Formula, Space group, System, Method, Remark, Result, experimental value
Hf₂N₃Ti, "P3̄m1, #164", -, GGA-PBE, -, volume 11.0 Å³/atom, -
CoTe, "P6₃/mmc, #194", +1.5% biaxial strain in the (0001) plane, r²SCAN+SOC, -, "density of states at the Fermi level 0.727 states/eV per atom; energy relative to the unstrained cell 5.343 meV/atom; mean in-plane stress, positive in tension 3.245 GPa", -
HfO₂, -, two-dimensional crystal, GGA-PBE, -, electron affinity 2.98 eV, -
cubic SrTiO3, Pm-3m, -, GGA-PBE, without LO-TO splitting, highest zone-center phonon frequency 509 cm-1, "highest zone-centre phonon = 544 cm⁻¹ (cubic perovskite, single crystal, 300 K, infrared ellipsometry)"
InGaS2, -, sheet, PBE+D3, -, mean in-plane Young's modulus of the sheet 63.90 N/m, -
B₂NP, "P3̄m1, #164", -, GGA-PBEsol, -, density of states within about 0.2 eV of the Fermi level 0.097 states/eV per atom, -
C₂SiZr, "R3m, #160", "+3.6% biaxial strain in the (0001) plane, other dimensions held", HSE06@PBE, -, theoretical band gap 1.93 eV, -
GeTeZr, "P4/nmm, #129", +2.4% uniaxial strain along [001], r²SCAN+rVV10, -, "energy relative to the unstrained cell 1.044 meV/atom; uniaxial stress, positive in tension 0.071 GPa", -
ordered GaP₀.₅As₀.₅, "Cm, #8", +4.5% biaxial strain in the (001) plane, HSE06@PBE, -, theoretical smallest direct gap 0.742 eV, "GaP0.5As0.5 (alloy, F-43m): smallest direct gap = 2.04 eV (polycrystal, 1e+17 carriers per cm³, 300 K, electroreflectance)"
GeHfO₈Si₂, "Imm2, #44", +1% biaxial strain in the (001) plane, GGA-PBEsol, -, mean electron effective mass 0.36 m_e, -
STeTi, -, "two-dimensional crystal, +0.75% uniaxial strain in its plane, at right angles to a shortest lattice vector", revPBE, -, work function 4.99 eV, -
ScNbC2, P4/mmm, -, MACE-MPA-0 (machine-learned potential), -, formation energy -0.59 eV/atom, -
Ca₄EuNi₅, "P2₁/m, #11", -, PBE+U, -, formation energy -0.13 eV/atom, -
B2 ClCs, -, -, LDA, -, static dielectric constant 7.3, static permittivity = 7.2 (infrared reflectivity oscillator fit)
wurtzite Si₀.₅Ge₀.₅, -, -, GGA-PBEsol, -, bulk modulus 82 GPa, -
AsBaNi₂P, "P4mm, #99", no spin, GGA-PBE, -, lattice constant a 3.964 Å; lattice constant c 6.166 Å; density 6.179 g/cm³; mean distance to the nearest neighbour 2.518 Å, -
H₄Na₂Pt, "I4/mmm, #139", -, GGA-PBEsol, -, formation energy -0.38 eV/atom, -
CoNiPt₂Si₄, "Pm, #6", -, GGA-PBE, -, density of states within about 0.2 eV of the Fermi level 0.265 states/eV per atom, -
BiK₂O₆Sb, "R3, #146", -1.5% biaxial strain in the (10-10) plane, MACE-MPA-0 (machine-learned potential), -, "energy relative to the unstrained cell 2.481 meV/atom; mean in-plane stress, positive in tension -1.597 GPa", -
olivine Mg₂O₄Si, -, -, HSE06@PBE, -, theoretical smallest direct gap 6.726 eV, "band gap = 8.8 eV (forsterite, 298 K, approximate value)"
2H-GaP, -, -0.75% biaxial strain in the (0001) plane, PET-OMat-S (machine-learned potential), -, volume 20.6 Å³/atom, unstrained GaP (F-43m): volume = 20.24 Å³/atom (diffraction)
Hf2V2Si3Ge, Pm, -, r²SCAN, -, volume 15.4 Å³/atom, -
Ag₃CuIn₈, "C222, #21", -, PET-MAD-S 1.6 (machine-learned potential), -, volume 21.8 Å³/atom, -
Ba₂O₆RuZr, "Fm3̄m, #225", "-3% biaxial strain in the (001) plane, other dimensions held", GGA-PBE, -, mean distance to the nearest neighbour 2.156 Å; shortest distance from Ru to its first shell of neighbours 1.962 Å; longest distance from Ru to its first shell of neighbours 2.018 Å, -
β-GaSe, P63/mmc, -, PET-OMAD-S+D3(BJ) (machine-learned potential), -, shear modulus (Hill average) 22.17 GPa; Young's modulus (Hill average) 55.95 GPa; energy relative to the P-6m2 structure 0.98 meV/atom, -
Al₂As₃Ga₃Sb₂, "I4̄m2, #119", +1.5% uniaxial strain along [110], GGA-PBE, -, lattice constant a 4.227 Å; lattice constant c 29.48 Å; density 4.612 g/cm³; mean distance to the nearest neighbour 2.552 Å; shortest distance from As to its first shell of neighbours 2.526 Å; longest distance from As to its first shell of neighbours 2.531 Å, -
AgLi3H8N4, I-4, -, GGA-PBEsol, -, mean electron effective mass 0.52 m_e, -
ordered ZnSe₀.₅Te₀.₅, "P3m1, #156", -, GGA-PBEsol, -, hole mass (harmonic mean over directions) 0.203 m_e; shear modulus (Hill average) 25.13 GPa; Young's modulus (Hill average) 65.60 GPa; energy relative to the P-4m2 structure 9.56 meV/atom; Poisson's ratio (Hill average) 0.305, -
HfO₈Ti₂Zr, "P4̄m2, #115", -, GW (G0W0@PBE), -, theoretical smallest direct gap 4.163 eV, -
IrO₄Sr₂, "I4/mmm, #139", at 4.5 GPa, LDA, -, density of states within about 0.2 eV of the Fermi level 0.525 states/eV per atom, -
Al₂CoRu, "I4₁/amd, #141", -, GGA-PBE, -, density of states within about 0.4 eV of the Fermi level 0.539 states/eV per atom, -
ScH2Cl, P6/mmm, -, GGA-PBEsol, -, density of states within about 0.2 eV of the Fermi level 0.091 states/eV per atom; shear modulus (Hill average) 34.07 GPa; Young's modulus (Hill average) 88.61 GPa; elastic constant C11 144.1 GPa; elastic constant C12 45.00 GPa; elastic constant C13 1.84 GPa, -